Simulation summary

compound  space group  theory  remark  result  observed
TiMn2  P63/mmc  DFT-LDA  -  mean atomic volume 12 Å³ per atom  volume = 13.38 Å³/atom (diffraction)
KH3Se2O6  Pbcn  AM05  -  lattice parameter along the a axis 16.523 Å; b 6.534 Å; unit-cell parameter c 6.501 Å  -
manganese(II) metasilicate clinopyroxene  -  r2SCAN+rVV10  -  lattice parameter along the a axis 9.570 Å; b 9.176 Å; unit-cell parameter c 5.277 Å; interaxial angle β 103.12 °  -
neodymium hexaboride  No. 221  r2SCAN+rVV10  4f levels left out  theoretical band-gap energy 0.0 eV  -
Ba$_{2}$GdInSe$_{5}$  No. 36  B3LYP  -  ΔE$_{f}$ -1.9 eV per atom  -
demicheleite-(I) (bismuth sulfide iodide)  -  r2SCANh  -  mean atomic volume 33 Å³ per atom  volume = 29.62 Å³/atom (diffraction)
green phase Er-211  -  RPBE  4f moments left out  local spin moment on Cu 0.55 μB  -
LaPO4  P21/c  RPBE  -  static dielectric constant 15  static permittivity = 11.1 (ceramic, microwave frequency)
scheelite-type sodium metaperiodate  -  B3LYP  -  ΔE$_{f}$ -0.5 eV per atom  formation enthalpy = -429.3 kJ/mol, or -0.7416 eV/atom (298.15 K)
Cu$_{2}$MgSiS$_{4}$  No. 31  r2SCAN+D3  -  mean atomic volume 18 Å³ per atom  volume = 18.83 Å³/atom (293 K, diffraction)
Ti2GaN  P63/mmc  GGA-PBE  -  ΔE$_{f}$ -1.2 eV per atom  -
tungsten tetraboride  No. 194  HSE06+D3  -  mean atomic volume 8 Å³ per atom  -